DFT results

ordered Mg0.5Zn0.5O (C2/m), Ag-on-Zn substitution (AgZn) (site 2 of 2), 1 of 9 replaced | DFT (PBEsol) | cell length a: 9.971 Å | b lattice parameter: 2.996 Å | c-axis lattice parameter: 8.657 Å | mean distance between the dopant and its 6 nearest neighbours: 2.258 Å | change in average atomic volume: 1.764 %
Cd2SeTe2Zn (Imm2) | DFT-LDA | cell length a: 4.313 Å | b lattice parameter: 4.345 Å | c-axis lattice parameter: 18.46 Å | density: 5.993 g cm⁻³ | mean nearest-neighbour distance: 2.615 Å | mean nearest-neighbour (NN) distance of selenium for a coordination number of 4: 2.554 Å
S4TaW (P-6m2), Cl-on-S substitution (ClS) (next to 3 Ta), with 25% chlorine | PBE+D3(BJ) | cell length a: 3.191 Å | c-axis lattice parameter: 12.30 Å | mean distance between the dopant and its 3 nearest neighbours: 2.515 Å | change in average atomic volume: -0.080 %
AlGa2P3 (Imm2) | DFT (PBE) | cell length a: 3.895 Å | b lattice parameter: 11.68 Å | c-axis lattice parameter: 5.505 Å | density: 3.438 g cm⁻³ | mean nearest-neighbour distance: 2.382 Å | mean nearest-neighbour (NN) distance of gallium for a coordination number of 4: 2.387 Å
Mg2O12PbS3 (P63/m) | DFT (PBE) | cell length a: 8.621 Å | c-axis lattice parameter: 7.661 Å
2H-LiNbS2 (P63/mmc), Br substituting for S, 25% Br | DFT (PBE) | cell length a: 3.371 Å | c-axis lattice parameter: 13.67 Å | mean distance between the dopant and its 6 nearest neighbours: 2.836 Å | change in average atomic volume: 5.916 %
Al2CoO4 (Fd-3m) | DFT (PBEsol) | cell length a: 8.111 Å [lab value: a = 8.107 Å (spinel, normal spinel)]
CoFe2O4 (Fd-3m) | DFT (PBEsol) | cell length a: 8.016 Å [lab value: a = 8.39 Å (spinel)]
Ti3CN2 (I4/mmm) | DFT (PBEsol) | cell length a: 2.991 Å | c-axis lattice parameter: 12.74 Å
NaNCO (R3m) | DFT (PBE) | cell length a: 3.682 Å | c-axis lattice parameter: 15.19 Å [lab value: a = 3.576, c = 15.1 Å]
O5Ta2 (Pmmn), Mo-on-Ta substitution (MoTa), with 25% molybdenum | DFT (PBE) | cell length a: 3.851 Å | b lattice parameter: 13.10 Å | c-axis lattice parameter: 3.890 Å | mean distance between the dopant and its 6 nearest neighbours: 1.993 Å | change in average atomic volume: -1.073 %
In2O5P (P-1) | r2SCAN meta-GGA | cell length a: 5.263 Å | b lattice parameter: 6.374 Å | c-axis lattice parameter: 6.832 Å | density: 5.629 g cm⁻³ | mean nearest-neighbour distance: 1.765 Å | mean nearest-neighbour (NN) distance of indium for a coordination number of 5: 2.246 Å [lab value: a = 5.22, b = 6.322, c = 6.789 Å (crystal structure determination, on the paper's own axes)]
Ir3Pt (Pmmn), Au-on-Pt substitution (AuPt), with 12.5% gold | DFT (PBEsol) | cell length a: 2.731 Å | b lattice parameter: 3.849 Å | c-axis lattice parameter: 10.93 Å | mean distance between the dopant and its 12 nearest neighbours: 2.758 Å | change in average atomic volume: 0.372 %
Cd2MgS4Zn (Pm), -1.2% biaxial epitaxial strain on (001), i.e. {10-10} referred to the hexagonal parent cell | DFT (PBEsol) | cell length a: 6.464 Å | b lattice parameter: 3.950 Å | c-axis lattice parameter: 7.045 Å
Ni4GaAl3 (P4/mmm), In substituting for Al (site 1 of 2), 16.7% In | DFT (PBEsol) | cell length a: 5.797 Å | c-axis lattice parameter: 2.900 Å | mean distance between the dopant and its 8 nearest neighbours: 2.592 Å | change in average atomic volume: 3.588 %
O4RbRe (C2/c), Tc-on-Re substitution (TcRe), 1 of 4 replaced | DFT (PBEsol) | cell length a: 8.298 Å | b lattice parameter: 13.01 Å | c-axis lattice parameter: 5.868 Å | mean distance between the dopant and its 4 nearest neighbours: 1.713 Å | change in average atomic volume: -0.410 %
AsGa6P3Sb2 (Pm), S-on-P substitution (SP) (site 2 of 3), 1 of 6 replaced | DFT (PBEsol) | cell length a: 7.043 Å | b lattice parameter: 4.061 Å | c-axis lattice parameter: 9.813 Å | mean distance between the dopant and its 4 nearest neighbours: 2.513 Å | change in average atomic volume: 1.037 %
cementite-type PPd3, As-on-P substitution (AsP), 1 of 8 replaced | r2SCAN meta-GGA | cell length a: 6.103 Å | b lattice parameter: 7.444 Å | c-axis lattice parameter: 5.207 Å | mean distance between the dopant and its 8 nearest neighbours: 2.496 Å | change in average atomic volume: 0.920 %
Sc3In2N5 (I4/mmm) | DFT (PBEsol) | cell length a: 3.213 Å | c-axis lattice parameter: 22.80 Å | density: 6.133 g cm⁻³ | mean nearest-neighbour distance: 2.232 Å | minimum interatomic distance: 2.185 Å
Al2NP (P3m1), Zn substituting for Al (3-fold site), 1 in 18 | DFT (PBE) | cell length a: 3.468 Å | c-axis lattice parameter: 5.861 Å | mean distance between the dopant and its 3 nearest neighbours: 2.271 Å | change in average atomic volume: 0.072 %
AgBeGaS3 (P-1) | DFT-LDA | cell length a: 6.445 Å | b lattice parameter: 6.458 Å | c-axis lattice parameter: 7.186 Å
CO2 (Ima2), P-on-O substitution (PO) (site 2 of 3), with 12.5% phosphorus | DFT (PBEsol) | cell length a: 9.278 Å | b lattice parameter: 6.986 Å | c-axis lattice parameter: 4.032 Å | mean distance between the dopant and its 2 nearest neighbours: 1.936 Å | change in average atomic volume: 16.31 %
PbSr (Cmcm) | DFT (PBE) | cell length a: 5.124 Å | b lattice parameter: 12.41 Å | c-axis lattice parameter: 4.713 Å | density: 6.535 g cm⁻³ | mean nearest-neighbour distance: 3.328 Å | minimum interatomic distance: 3.156 Å [lab value: a = 5.018, b = 12.23, c = 4.648 Å (on the paper's own axes)]
Mn2PtNi5 (P4/mmm) | DFT (PBEsol) | cell length a: 5.071 Å | c-axis lattice parameter: 3.571 Å
ordered Zr0.5Ti0.5O2 (Pmn21), Al-on-Ti substitution (AlTi), 1 of 4 replaced | DFT (PBE) | cell length a: 3.930 Å | b lattice parameter: 6.303 Å | c-axis lattice parameter: 9.210 Å | mean distance between the dopant and its 5 nearest neighbours: 1.874 Å | change in average atomic volume: -1.285 %
α-MoTe2 | r²SCAN+rVV10 | cell length a: 3.542 Å | c-axis lattice parameter: 14.19 Å | density: 7.567 g cm⁻³ | mean nearest-neighbour distance: 2.721 Å | average spacing between adjacent layers: 7.093 Å [lab value: a = 3.52, c = 13.91 Å (single crystal, 100 K, single-crystal X-ray diffraction), density = 7.7 g/cm³ (hexagonal, 298 K)]
A15 AlV3, Pb-on-Al substitution (Pb_Al), 1 of 8 replaced | DFT (PBEsol) | cell length a: 4.782 Å | mean distance between the dopant and its 12 nearest neighbours: 2.786 Å | change in average atomic volume: 1.804 %
Al2CrFe (P4/mmm), W-on-Cr substitution (WCr), 1 of 8 replaced | DFT-LDA | cell length a: 2.835 Å | c-axis lattice parameter: 6.066 Å | mean distance between the dopant and its 14 nearest neighbours: 2.770 Å | change in average atomic volume: 0.897 %
ordered Ta0.25Nb0.75C (Pmm2), Ti-on-Ta substitution (TiTa), 1 of 4 replaced | DFT (PBEsol) | cell length a: 3.115 Å | b lattice parameter: 10.66 Å | c-axis lattice parameter: 5.396 Å | mean distance between the dopant and its 6 nearest neighbours: 2.217 Å | change in average atomic volume: -0.506 %
C3Ge2Si6Sn (Cm) | DFT (PBE) | cell length a: 6.252 Å | b lattice parameter: 10.83 Å | c-axis lattice parameter: 6.330 Å | density: 3.844 g cm⁻³ | mean nearest-neighbour distance: 2.067 Å | β (conventional cell): 109.2 °
Ag2Na (Fd-3m), In-on-Na substitution (InNa), 1 of 8 replaced | DFT (PBE) | cell length a: 8.003 Å | mean distance between the dopant and its 16 nearest neighbours: 3.341 Å | change in average atomic volume: -0.572 %
As2Ta (C2/m), P-on-As substitution (PAs) (5-fold site), with 12.5% phosphorus | DFT (PBEsol) | cell length a: 9.278 Å | b lattice parameter: 3.357 Å | c-axis lattice parameter: 7.727 Å | mean distance between the dopant and its 5 nearest neighbours: 2.659 Å | change in average atomic volume: -1.364 %